GaInNSb [R3m, #160]; r2SCAN; lowest zone-center optical phonon frequency (negative if imaginary) 10.10 cm-1
TaCsOBrCl3 [P1, #1]; HSE06+D3(BJ); lowest zone-center optical phonon frequency (negative if imaginary) 36.08 cm-1
TlHBr [Immm]; PBEsol; lowest zone-center optical phonon frequency (negative if imaginary) 18.69 cm-1; ε_∞ (isotropic average) 4.055; orientationally averaged refractive index in the long-wavelength limit 2.014
Na2Mg2PBi [P4mm, #99]; PBEsol; lowest zone-center optical phonon frequency (negative if imaginary) 54.66 cm-1
CuHg2GaSe4 [I-4]; r2SCAN; lowest zone-center optical phonon frequency (negative if imaginary) 28.71 cm-1; average κ_L at 300 K 1.094 W/mK; κ_L (⊥ c, 300 K) 1.132 W/mK; lattice contribution to the c-axis thermal conductivity at 300 K 1.019 W/mK; average κ_L at 300 K (isotopically pure) 1.098 W/mK
RhLiF4 [Cmmm, #65]; PBEsol; lowest zone-center optical phonon frequency (negative if imaginary) 61.53 cm-1
Nb5W [Cmmm, #65]; r2SCAN; lowest zone-center optical phonon frequency (negative if imaginary) 140.3 cm-1
ScGe2SbSe5 [P3m1]; r²SCAN+rVV10; lowest zone-center optical phonon frequency (negative if imaginary) 30.83 cm-1
K2SICl3Br2 [Fmm2, #42]; PBEsol; lowest zone-center optical phonon frequency (negative if imaginary) -36.67 cm-1; ε_∞ (isotropic average) 4.923; orientationally averaged refractive index in the long-wavelength limit 2.219
AuCaSrSb [F-43m, #216], +0.75% uniaxial strain along [100]; PBEsol; lowest zone-center optical phonon frequency (negative if imaginary) 41.90 cm-1
BiNa2Rb [Fm-3m, #225]; PBEsol; lowest zone-center optical phonon frequency (negative if imaginary) 65.99 cm-1
NaAuS2 [P4/mbm]; PBEsol; lowest zone-center optical phonon frequency (negative if imaginary) -30.85 cm-1
MgB2GeN4 [I-42m], +1.2% uniaxial strain along [100]; PBEsol; lowest zone-center optical phonon frequency (negative if imaginary) 310.9 cm-1; ε_∞ (isotropic average) 5.416; orientationally averaged refractive index in the long-wavelength limit 2.327
AgLa5 [P4/mmm, #123], +1% biaxial strain in the (110) plane; HSE12s; lowest zone-center optical phonon frequency (negative if imaginary) 40.64 cm-1
Ge6Se2Te3S [C2, #5]; r2SCAN; lowest zone-center optical phonon frequency (negative if imaginary) -75.31 cm-1
CdLaSi [I4_1md, #109], on the lattice of LaAgSi; PBEsol; lowest zone-center optical phonon frequency (negative if imaginary) 67.85 cm-1
ordered Ga0.5Al0.5Sb [R3m, #160]; HSE12s; lowest zone-center optical phonon frequency (negative if imaginary) 43.08 cm-1
Fe2LaGe2 [I4/mmm, #139], +0.8% uniaxial strain along [100]; HSE06; lowest zone-center optical phonon frequency (negative if imaginary) 104.5 cm-1
chalcopyrite cadmium tin arsenide, -1.5% biaxial strain in the (100) plane; PBEsol; lowest zone-center optical phonon frequency (negative if imaginary) 36.96 cm-1
SnB2TiS6 [R-3, #148], +0.5% biaxial strain in the (0001) plane; r2SCAN; lowest zone-center optical phonon frequency (negative if imaginary) 46.87 cm-1
AgNaC2 [P4/mmm, #123]; PBE0; lowest zone-center optical phonon frequency (negative if imaginary) 100.8 cm-1
AlP [P42/mnm]; PBEsol; lowest zone-center optical phonon frequency (negative if imaginary) 40.84 cm-1; ε_∞ (isotropic average) 8.078; orientationally averaged refractive index in the long-wavelength limit 2.842; vs expt.: AlP (F-43m): electronic permittivity 7.54, refractive index 3.03 (near band-gap wavelength)
Nb2SrSe6 [C2/m, #12]; r2SCAN; lowest zone-center optical phonon frequency (negative if imaginary) 38.40 cm-1
Pt5Zr [Cmmm, #65]; SevenNet-0 (machine-learned potential); lowest zone-center optical phonon frequency (negative if imaginary) 45.00 cm-1
LaSeCl [F-43m, #216]; SevenNet-0+D3(BJ) (machine-learned potential); lowest zone-center optical phonon frequency (negative if imaginary) 130.1 cm-1
Sb2S2Te [R-3m]; PET-OMAD-S+D3(BJ) (machine-learned potential); lowest zone-center optical phonon frequency (negative if imaginary) 60.56 cm-1
InTa3 [P4/mmm, #123], +2.4% biaxial strain in the (100) plane; PBEsol; lowest zone-center optical phonon frequency (negative if imaginary) 100.7 cm-1
trigonal barium disilicide, -2.4% uniaxial strain along [0001]; PBEsol; lowest zone-center optical phonon frequency (negative if imaginary) 149.4 cm-1
chalcopyrite LiInTe2 [I-42d], +1.6% biaxial strain in the (110) plane; PBEsol; lowest zone-center optical phonon frequency (negative if imaginary) 39.70 cm-1; ε_∞ (isotropic average) 7.353; orientationally averaged refractive index in the long-wavelength limit 2.712
RbNbTe2 [P-6m2]; PBEsol; lowest zone-center optical phonon frequency (negative if imaginary) 65.03 cm-1; average κ_L at 300 K 3.500 W/mK; κ_L (⊥ c, 300 K) 3.969 W/mK; lattice contribution to the c-axis thermal conductivity at 300 K 2.562 W/mK; average κ_L at 300 K (isotopically pure) 3.536 W/mK
InTlRb2Br4 [P2/m, #10], on the lattice of K2TlInBr4; r2SCAN; lowest zone-center optical phonon frequency (negative if imaginary) 11.62 cm-1; ε_∞ (isotropic average) 3.474; orientationally averaged refractive index in the long-wavelength limit 1.864
B27 titanium monosilicide, +1.6% biaxial strain in the (100) plane, other dimensions held; HSE06; lowest zone-center optical phonon frequency (negative if imaginary) 171.3 cm-1